Simulation summary

When Au2BiScSe4 (space group Amm2) is calculated with PET-OMAD-S (machine-learned potential) (remark: without LO-TO splitting), the highest Γ-point phonon frequency is 269 1/cm.
When unstrained AlRu (Pm-3m) is measured, the volume is 13.39 Å³/atom (diffraction). We ran HSE06 on B2 AlRu (+1.6% (110) biaxial strain) and found that its volume is 13.4 Å³/atom.
When Hf2S2SeTe (space group Cm, #8) (pressurized to 4 GPa) is calculated with r2SCAN+D3(BJ), the longest Te–X distance (X = first-shell neighbor) is 2.839 Å and the volume strain εV is -9.459 %.
When In2Sr2Se5 (space group Ima2, #46) is calculated with r²SCAN, the volume is 29.9 Å³/atom.